chalcopyrite copper indium sulfide
functional: PBEsol
mean atomic volume: 20.8 Å^3/atom
experimental value: volume = 21.20 Å³/atom (diffraction)

CuZn3Te4 [P-43m], +1% biaxial strain in the (110) plane
functional: MACE-MPA-0 (machine-learned potential)
minimum optical phonon frequency ω_min at the Γ point (imaginary modes negative): 51.54 cm-1

Cd4Bi2O (cadmium bismuth oxide) [I4/mmm]
functional: MACE-MPA-0 (machine-learned potential)
mean atomic volume: 24.2 Å^3/atom

CsBeAs [P-6m2]
functional: WC
polycrystalline longitudinal elastic wave velocity vl: 4.052 km/s
polycrystalline shear wave velocity: 2.442 km/s
Debye temperature ΘD from the average sound velocity: 272.6 K

Mg3Cd2S2Te3 [R3m], +2% biaxial strain in (0001), no Poisson relaxation
functional: HSE06
calculated direct band gap: 1.497 eV
strain energy per atom: 7.147 meV per atom
mean in-plane normal stress in the tension-positive convention: 1.831 GPa

Mo2GaC MAX phase [P63/mmc]
functional: AM05
mean atomic volume: 13.0 Å^3/atom

TiSi3C4 [Amm2]
functional: mBEEF
calculated band-gap energy: 1.84 eV

ordered PbS0.2Se0.8 [C2/m]
functional: r²SCAN
unit cell dimension a: 14.39 Å
b lattice parameter: 4.340 Å
c lattice constant: 10.63 Å
mass density: 7.954 g cm⁻³
average nearest-neighbour interatomic distance: 3.043 Å
cell angle beta (conventional cell): 119.5 degrees

BiSn2Ga2Zn2Sb5 [C2]
functional: PBEsol
mean atomic volume: 30.8 Å^3/atom

TiFeNiSi2 [I-4m2]
functional: PBEsol
remark: without LO-TO splitting
highest optical phonon frequency at Γ: 556 cm-1

Ag3SF [R3]
functional: PBEsol+D3
Debye temperature ΘD from the average sound velocity: 156.9 K

Zn3CdSe2Te2 [Cm], +3.6% (001) biaxial strain
functional: PBEsol
strain energy per atom: 15.36 meV per atom
mean in-plane normal stress in the tension-positive convention: 2.505 GPa

Ta-Zr-Mo compound TaZrMo4 [F-43m]
functional: r²SCAN
mean atomic volume: 17.6 Å^3/atom

BaSiO3 [R-3m], -3% uniaxial strain along [1-100]
functional: r²SCAN
strain energy per atom: 8.387 meV per atom
uniaxial stress σ (positive in tension): -7.710 GPa

silver plumbite [C2/c], -2.4% (010) biaxial strain
functional: HSE06
calculated band-gap energy: 2.17 eV

Al2AgCuS2Se2 [P1]
functional: LDA
directional harmonic mean hole mass ⟨1/mh*⟩⁻¹: 0.498 mₑ

Ti-Pd compound TiPd2 [I4/mmm], uniaxially strained by -3% along [001]
functional: TPSS
D(E) averaged from about 0.2 eV below to about 0.2 eV above EF: 0.691 states/eV per atom
average electron speed at the Fermi level: 3.177 10⁵ m/s
strain energy per atom: 7.456 meV per atom
uniaxial stress σ (positive in tension): -5.266 GPa

Mo2TiSi2C5 [R3m], -2% (0001) biaxial strain
functional: PBEsol
D(E) averaged from about 0.2 eV below to about 0.2 eV above EF: 0.442 states/eV per atom
strain energy per atom: 11.23 meV per atom
mean in-plane normal stress in the tension-positive convention: -7.739 GPa

NiCoPt2Ca2P4 [C222]
functional: PBEsol
remark: without LO-TO splitting
highest optical phonon frequency at Γ: 408 cm-1

Fe2P-type Pd2Ge, -3% biaxial strain in (0001), no Poisson relaxation
functional: r²SCAN
minimum optical phonon frequency ω_min at the Γ point (imaginary modes negative): 73.24 cm-1

ordered Hg0.2Zn0.8S [I-4m2]
functional: HSE06
minimum optical phonon frequency ω_min at the Γ point (imaginary modes negative): 33.40 cm-1

V-Mo compound V5Mo [C2/m]
functional: LDA
D(E) averaged from about 0.2 eV below to about 0.2 eV above EF: 1.474 states/eV per atom

Co2FeSi [Fm-3m], +1.5% biaxial strain in the (001) plane
functional: PBEsol
remark: without LO-TO splitting
highest optical phonon frequency at Γ: 326 cm-1

calcium metaniobate [C2/m], +1% (001) biaxial strain
functional: LDA
mean atomic volume: 13.6 Å^3/atom
experimental value: unstrained CaNb2O6 (Pbcn): volume = 12.41 Å³/atom (diffraction)

SrPbHf2O6 (strontium lead hafnium oxide) [Imm2]
functional: r²SCAN
mean atomic volume: 13.8 Å^3/atom

Ga2AlP2As [P-3m1], at 4.5 GPa
functional: MACE-MPA-0 (machine-learned potential)
mean atomic volume: 16.5 Å^3/atom

Sm-Zn-Cu-Al compound Sm6Zn2CuAl3 [Cmmm]
functional: PBEsol
mass density: 6.828 g cm⁻³
average nearest-neighbour interatomic distance: 3.104 Å
unit cell dimension a: 5.067 Å
b lattice parameter: 15.21 Å
c lattice constant: 7.432 Å
mean separation ⟨d⟩ between zinc and its 8 closest neighbors: 3.114 Å

ZrTiHf2O8 (zirconium titanium hafnium oxide) [Immm]
functional: r²SCAN
remark: without LO-TO splitting
highest optical phonon frequency at Γ: 808 cm-1

Rb6Cl2I3Br [C2]
functional: MACE-MPA-0 (machine-learned potential)
B0: 12 GPa

silicon phosphide [C2/m]
functional: rVV10
calculated direct band gap: 1.078 eV
experimental value: SiP (Cmc21): band gap = 1.71 eV

Li2BeSiTe4 [I-4]
functional: HISS
B0: 35 GPa

GaAlSeS [P3m1]
functional: rev-vdW-DF2
electron effective mass m*: 0.51 mₑ